{"formula": "Li5CuO3", "sg": "Cmme, #67", "xc": "r2SCAN", "formation energy from the elements [eV per atom]": -1.73}
{"formula": "tellurium(IV) oxide (TeO2)", "sg": "Ama2, #40", "xc": "r²SCAN+rVV10", "calculated density [g/cm³]": 5.83, "energy relative to competing phases [meV per atom]": 44, "E_coh [eV per atom]": 3.81, "experiment": "TeO2 (P41212): density = 5.9 g/cm³, cohesive energy = 3.57 eV per atom (heats of formation)"}
{"formula": "MgMnS2", "sg": "C2/c", "xc": "r2SCAN", "largest atom-resolved magnetic moment [Bohr magnetons]": 4.32, "magnetization [T]": 0.00, "magnetic energy difference ΔE = E_other − EFM (lowest-energy other order) [meV per magnetic atom]": -111}
{"formula": "Os3Si4As3", "sg": "Im-3m, #229", "xc": "r²SCAN+rVV10", "total magnetic moment per atom [μB/atom]": 0.00}
{"formula": "SrMg2Sb2", "sg": "P-3m1, #164", "xc": "r2SCAN", "V/N [Å^3/atom]": 30.4, "experiment": "volume = 29.96 Å³/atom (diffraction)"}
{"formula": "Zn2SiS4", "sg": "I-42m", "xc": "r²SCAN+rVV10", "V/N [Å^3/atom]": 20.3}
{"formula": "Sr2Cd17", "sg": "R-3m, #166", "xc": "r2SCAN", "formation energy from the elements [eV per atom]": -0.18}
{"formula": "TiVZnGa", "sg": "F-43m", "xc": "r2SCAN", "total magnetic moment per atom [μB/atom]": 1.00}
{"formula": "NaSn2As2", "sg": "R-3m, #166", "xc": "r2SCAN", "calculated density [g/cm³]": 5.25, "energy relative to competing phases [meV per atom]": -12, "E_coh [eV per atom]": 2.98, "N(EF) [per eV per atom]": 0.30}
{"formula": "CsLi2BS3", "sg": "Pnma, #62", "xc": "r2SCAN", "formation energy from the elements [eV per atom]": -1.25}
{"formula": "α-titanium(III) bromide", "xc": "r²SCAN+rVV10", "calculated Eg [eV]": 0.73}
{"formula": "RbCa2InI6", "sg": "P2_1/m, #11", "xc": "r²SCAN+rVV10", "V/N [Å^3/atom]": 39.7}
{"formula": "BaFeO3", "sg": "P6_3mc, #186", "xc": "r²SCAN+U", "largest atom-resolved magnetic moment [Bohr magnetons]": 3.78, "magnetization [T]": 0.00, "magnetic energy difference ΔE = E_other − EFM (lowest-energy other order) [meV per magnetic atom]": -21, "experiment": "BaFeO3 (cubic perovskite, Pm-3m): saturation moment per atom = 0.7 μB (powder, in a saturating field, magnetisation)"}
{"formula": "ZnFe3O4", "sg": "C2/c, #15", "xc": "r²SCAN+U", "formation energy from the elements [eV per atom]": -1.47}
{"formula": "Cu4Mn3O8", "sg": "C2/m, #12", "xc": "PBE", "V/N [Å^3/atom]": 11.1}
{"formula": "BaIClF", "sg": "I4/mmm", "xc": "r2SCAN", "formation energy from the elements [eV per atom]": -2.64}
{"formula": "germanium monophosphide (GeP)", "sg": "P3m1, #156", "xc": "r²SCAN+D4", "V/N [Å^3/atom]": 22.1, "experiment": "GeP (C2/m): volume = 20.75 Å³/atom (90 K, diffraction)"}
{"formula": "Na6BiSb", "sg": "R-3m, #166", "xc": "PBE", "formation energy from the elements [eV per atom]": -0.40}
{"formula": "Na3AgS2", "sg": "Ibam", "xc": "HSE06", "calculated Eg [eV]": 3.29}
{"formula": "MnOF2", "sg": "C2/c, #15", "xc": "r²SCAN+U", "formation energy from the elements [eV per atom]": -2.10}
{"formula": "BaCo(CO3)2", "sg": "R-3m, #166", "xc": "r2SCAN", "total magnetic moment per atom [μB/atom]": 0.00}
{"formula": "Li8B7", "sg": "P-6m2, #187", "xc": "PBE", "V/N [Å^3/atom]": 10.1}
{"formula": "Mn4As2Te", "sg": "R-3m, #166", "case": "transition: Néel", "xc": "r²SCAN+rVV10 fit to orders", "θCW (fit to energies of magnetic configurations) [K]": -1525, "magnon bandwidth from energy mapping [meV]": 122, "spin-wave velocity vsw from exchange constants fitted to different magnetic orders [km/s]": 24.4}
{"formula": "K2Nb3Cl9", "sg": "C2/m, #12", "xc": "HSEsol", "calculated Eg^dir [eV]": 1.66, "calculated density [g/cm³]": 3.12, "energy relative to competing phases [meV per atom]": -42}